Compound	Symmetry	Case	Functional	Remark	Calculated direct gap Eg,dir [eV]	lab value
InGaS₂ (indium gallium sulfide)	-	free-standing 2D crystal, on the lattice of InGaSe2	revTPSS	-	1.311	-
MoW₃S₈ (molybdenum tungsten sulfide)	No. 44	-1% biaxial strain in the (010) plane	GFN1-xTB (tight binding)	-	1.739	Mo0.25W0.75S2 (alloy, P63/mmc): band gap 2.27 eV (1 layer, 300 K, scanning tunnelling spectroscopy)
In4AsSb3	Cm	-	LAK	doubtful: the gap is so narrow that the bands may be crossed or inverted	0.144	-
MgSn₂ZnO₄ (magnesium tin zinc oxide)	No. 129	-	rVV10	-	1.635	-